Computed values

compound & space group & case & measured & functional & remark & result \\
\hline
Zn2PtY3 & P-3m1 & - & - & AM05 & - & density of states within about 0.2 eV of the Fermi energy 0.602 states/eV per atom \\
Ga4Pd3CoSr2 & P-4m2 & - & - & r2SCAN & - & density of states within about 0.2 eV of the Fermi energy 0.481 states/eV per atom; electron spin polarization in an energy window around E_F 3.96 %; largest atomic spin magnetic moment 1.638 Bohr magnetons \\
cubic Laves phase Ir2Sc & - & - & - & CHGNet 0.3.0 (machine-learned potential) & - & longitudinal acoustic velocity (polycrystalline average) 4.465 km/s; polycrystalline transverse sound velocity 1.656 km/s; elastic-constant Debye temperature T_D 217.5 K \\
UPdAs2 & P4/nmm & - & - & r2SCAN & doubtful & volume per atom 19.3 Å3/atom \\
Cr2HgO4 & I41/amd & - & - & r2SCAN+rVV10 & - & magnetic moment per atom 0.00 μB per atom \\
In5Pd8Ni & Amm2 & - & - & SOGGA & - & ΔE_f -0.44 eV/atom \\
InTa3Bi5 & P6/mmm & - & - & r2SCAN & doubtful & density of states within about 0.2 eV of the Fermi energy 0.509 states/eV per atom \\
Hg3Cd2S2Te3 & Imm2 & - & - & PBEsol & - & volume per atom 24.4 Å3/atom \\
NaScSn2O6 & R3 & - & - & PBEsol & - & C33 213.3 GPa; C44 73.44 GPa; polycrystalline Poisson's ratio ν (Hill average) 0.291; longitudinal acoustic velocity (polycrystalline average) 6.634 km/s; polycrystalline transverse sound velocity 3.600 km/s; elastic-constant Debye temperature T_D 520.6 K \\
CS2 & Cmce & at 1 GPa & - & PBEsol+D3 & - & computed band gap E_g 3.00 eV \\
LuS & P63/mmc & - & LuS (Fm-3m): formation enthalpy -416.6 kJ/mol (powder, 298 K, Knudsen effusion mass spectrometry with Gibbs-Duhem integration) & PBEsol & - & ΔE_f -1.94 eV/atom \\
Pt4GeS4Se & R3m & - & - & PET-OMat-S (machine-learned potential) & - & frequency of the lowest Γ-point optical mode (negative values denote imaginary frequencies) -93.27 1/cm \\
Ni2Pd2TiHf2Sb4 & Pm & - & - & PET-OMat-S (machine-learned potential) & - & volume per atom 19.5 Å3/atom \\
2H-NbS2 & P63/mmc & 2H (trigonal prismatic) before optimization & - & LDA & - & volume per atom 18.5 Å3/atom \\
SnGeSi4C4 & Cm & -3.6% biaxial strain in the (010) plane & - & PBEsol & - & computed band gap E_g 0.00 eV \\
Mn3Ti5 & P4/mmm & with the lattice vectors of Zr5Mn3 & - & PBEsol & doubtful & average nearest-neighbor distance 2.643 Å; average distance from the Ti site to its first coordination shell 2.922 Å \\
SbAsTe3 & Pm & ordering with Pm symmetry, 67% of pairs unlike & - & r2SCAN & - & mass density 5.766 g/cc; average nearest-neighbor distance 2.846 Å \\
ordered In0.5Ga0.5Bi & P-4m2 & - & - & PBEsol & - & volume per atom 34.8 Å3/atom \\
CH4N2S & P21/c & - & refractive index 1.692 (at 589 nm, greatest principal value, 298 K) & HSE06+BSE & - & E_B of the lowest-lying direct exciton 2.440 eV; lowest bright exciton energy 4.665 eV; refractive index n at 589 nm with electron-hole interaction 1.796 \\
SmOF & P4/nmm & - & - & vdW-DF2 & - & largest atomic spin magnetic moment 4.914 Bohr magnetons \\
Kr & P63/mmc & +2% uniaxial strain along [1-100] & unstrained Kr (solid, Fm-3m): band gap 11.6 eV (single crystal) & HSE06+D3 & - & computed min. direct gap 8.635 eV \\
LaRu2GeSi & I4mm & +2.25% biaxial strain in the (001) plane, other dimensions held & - & r2SCAN & - & density of states within about 0.2 eV of the Fermi energy 0.413 states/eV per atom; E(ε) − E(0) 19.38 meV/atom; direction-averaged in-plane stress σ_ip (positive for tension) 7.312 GPa \\
AuLi3I4 & Amm2 & with the lattice vectors of Li3AgI4 & - & vdW-DF3-opt1 & - & hole effective mass (harmonic mean over directions) 0.677 m₀ \\
scheelite-type PbWO4 & I41/a & -0.5% uniaxial strain along [001] & - & LDA & - & hole effective mass (harmonic mean over directions) 1.508 m₀ \\
Nb6ON5 & I4/mmm & - & - & HSE06 & - & computed band gap E_g 0.00 eV \\
YCrRh6 & P4/mmm & - & - & r2SCAN & - & C33 311.9 GPa; C44 121.7 GPa; polycrystalline Poisson's ratio ν (Hill average) 0.279; longitudinal acoustic velocity (polycrystalline average) 5.796 km/s; polycrystalline transverse sound velocity 3.209 km/s; elastic-constant Debye temperature T_D 434.7 K \\
Cs2MgPb & Cmcm & - & - & HSE06 & - & ΔE_f -0.17 eV/atom \\
ZnCu2GeS3Te & P1 & external pressure of 2 GPa & - & HSE06 & - & volume per atom 20.2 Å3/atom \\
MgCu3 & Pm-3m & with the lattice vectors of Cu3Ag & - & r2SCAN & - & density of states within about 0.2 eV of the Fermi energy 0.296 states/eV per atom; Hill-averaged shear modulus G_H 46.71 GPa; VRH Young's modulus 122.8 GPa; C11 141.9 GPa; C12 94.51 GPa; C44 73.38 GPa \\
Al4Cu2Ag & R-3m & external pressure of 6 GPa & - & PET-OMAD-S (machine-learned potential) & - & volume per atom 14.0 Å3/atom \\
Cu4Ni3Co & P4mm & - & - & r2SCAN & - & ΔE_f 0.04 eV/atom \\
Ta2Na2Se3S & P3m1 & ε_biax = +2% in the (0001) plane & - & HSE06 & - & electron effective mass m* 0.51 m₀ \\